According to DFT (r2SCAN), the (221) surface of FeSi [Pm-3m] (no spin) has a workfunction of 4.7 eV.
According to hybrid DFT (HSE06), VWSiO5 [C2/c] has a cell volume per atom of 12 Å³/atom.
According to DFT (r2SCAN), La2PdIrO6 [P2_1/c] has a cell volume per atom of 13 Å³/atom.
At the r2SCAN+rVV10 level, the (130) facet of Tl9BiTe6 [I4/m] shows a surface energy σ of 0.4 J/m^2.
At the hybrid DFT (HSE06) level, BaYAuTe2Se [Cmcm] shows a calculated lowest direct bandgap of 1.67 eV and a calculated E_g (with SOC) of 1.18 eV.
At the DFT (r2SCAN) level, Fe4Rh3Pd [P4/mmm] shows a density ρ of 9.80 g/cm³, an energy relative to competing phases of 43 meV/atom, a cohesive energy E_c of 5.06 eV atom⁻¹ and a DOS at E_F of 0.92 per eV per atom.
As measured, MnF2 (P42/mnm) has a shear modulus of 31.65 GPa (rutile, 300 K, Hill average of single-crystal constants, pulse ultrasonic). At the r2SCAN+U level, rutile manganese difluoride shows a shear modulus of 30 GPa and a tensile modulus of 80 GPa.
When SiO2 (P42/mnm) is measured, the optical gap is 8.75 eV (single crystal, 290 K, optical absorption threshold). According to DFT (r2SCAN), silicon dioxide [I4/mcm] has a calculated lowest direct bandgap of 6.22 eV.